Within SevenNet-l3i5 (machine-learned potential), a sheet of CoTiO2Br2 (-1% uniaxial strain in its plane, at right angles to a shortest lattice vector) is found to have a strain-induced change in total energy of 0.809 meV atom⁻¹ and a uniaxial stress (tension positive) of -1.183 N/m.
Within rev-vdW-DF2, TaMoTe4 (P-6m2) is found to have a near-Fermi-level density of states (DOS, window half-width ≈ 0.2 eV) of 0.546 states/eV per atom.
A nanosheet of scandium(III) telluride (Sc<sub>2</sub>Te<sub>3</sub>) was studied in HSE06, where its theoretical minimum vertical band gap equals 2.005 eV.
Within Stillinger-Weber (force field), a nanosheet of ordered W<sub>0.5</sub>Mo<sub>0.5</sub>Se<sub>2</sub> (uniaxially strained by +2.4% along a shortest lattice vector) is found to have a strain-induced change in total energy of 6.197 meV atom⁻¹ and a uniaxial stress (tension positive) of 2.617 N/m.
GaInO<sub>3</sub> (R3c) (-1.5% biaxial strain parallel to (0001)) was studied in PBEsol (remark: without LO-TO splitting), where its maximum zone-center phonon frequency (no LO-TO splitting) equals 651 1/cm.
Within r²SCAN, Br₂InP₂V (Pm) (using the InVP₂I₂ cell parameters) is found to have a theoretical minimum vertical band gap of 0.851 eV.
TiNiSi2 (P4/mmm) (+3% biaxial strain in the (001) plane) was studied in r²SCAN, where its near-Fermi-level density of states (DOS, window half-width ≈ 0.2 eV) equals 0.435 states/eV per atom, its strain-induced change in total energy equals 18.68 meV atom⁻¹ and its avg. in-plane stress (+ = tension) equals 7.668 GPa.
α-germanium telluride (-1.5% biaxial strain parallel to (0001)) was studied in PBE (remark: doubtful: the gap is so narrow that the bands may be inverted), where its hole effective mass (harmonic mean over directions) equals 0.118 m0. Experimentally, GeTe (R3m) has a hole mass of 0.3 m_e (2e+20 carriers per cm³, density-of-states).
VZrBa<sub>2</sub>S<sub>6</sub> (P-3m1) was studied in SevenNet-l3i5 (machine-learned potential), where its C<sub>11</sub> equals 66.61 GPa, its C<sub>12</sub> equals 30.86 GPa, its C<sub>13</sub> equals 16.58 GPa, its C<sub>33</sub> equals 75.54 GPa and its C<sub>44</sub> equals -2.26 GPa.
MgHgS2 (P-4m2) (on the lattice of CdHgS2) was studied in HSE06, where its theoretical minimum vertical band gap equals 2.007 eV.
Within r²SCAN, gallium (Ga) (I-43d) (+0.8% uniaxial strain parallel to [111]) is found to have a volume of 17.8 Å3/atom. Measurements on unstrained Ga (Cmcm) find a volume of 18.63 Å³/atom (220 K, diffraction).
CaSnZr2O6 (P4/mmm) was studied in r²SCAN, where its ΔE<sub>f</sub> equals -2.94 eV atom⁻¹.